compound	symmetry	functional	volume [A^3/atom]	lab value
Ni3Mo	No. 194	vdW-DF3-opt1	11.4	Ni3Mo (Pmmn): volume 11.90 Å³/atom (diffraction)
CuLuBaS2Te	No. 63	DFT-PBEsol	25.6	-